Simulation summary

According to r2SCAN+rVV10, HfVS2Te2 [P-3m1] (at the lattice parameters of HfSnS2Te2) has a magnetic moment of 0.2 μB per atom. According to r²SCAN, Ga3BAsSb2P [Pm] has a mean distance from the B site to its 4 nearest neighbours of 2.220 Å. According to PET-OMat-S (machine-learned potential), YAg2Zn2 [I4/mmm] (+1.2% isotropic strain within the (110) plane) has an energy relative to the unstrained cell of 2.240 meV/atom and a mean in-plane stress, positive in tension of 1.497 GPa. At the vdW-DF3-opt2 level, Cs2AgRhCl6 [P-3m1] (remark: without LO-TO splitting) shows a highest zone-center phonon of 300 cm⁻¹. At the TM level, Sn3Zn2SeSTe3 [Cm] (at the lattice parameters of Pb3Zn2SeSTe3) shows a theoretical band gap of 0.6 eV. According to HSE06, In2SbS [P4/mmm] has a theoretical band gap of 0.0 eV. According to rVV10, Sr2CuZn [R3m] has a density of 3.884 g/cm³, a mean distance to the nearest neighbour of 2.910 Å, a lattice constant a of 4.430 Å, a lattice constant c of 22.95 Å and a mean distance from the Sr site to its 6 nearest neighbours of 3.264 Å. According to PBEsol on HSE06 bands with spin–orbit coupling, BSe [R-3m] (at 1 GPa) (remark: doubtful) has a hole mobility at 300 K (mean over directions) of 433.5 cm²/(V s) and a hole mobility at 300 K (along c) of 745.5 cm²/(V s). At the PBEsol level, ordered Mg0.25Cd0.75Se [P-43m] shows a volume of 28 Å³ per atom. At the PBEsol level, Mg2Bi2AsP [C2] shows a bulk modulus of 33 GPa. At the rVV10 level, ZrSSe [P21/m] (-1.5% isotropic strain within the (100) plane) shows an energy relative to the unstrained cell of 4.871 meV/atom and a mean in-plane stress, positive in tension of -2.152 GPa. At the r²SCAN level, FeSi2 [P4/mmm] (+2% uniaxial strain along [001]) shows a volume of 12 Å³ per atom. In the lab, unstrained FeSi2 (P4/mmm) shows a volume of 12.88 Å³/atom (diffraction).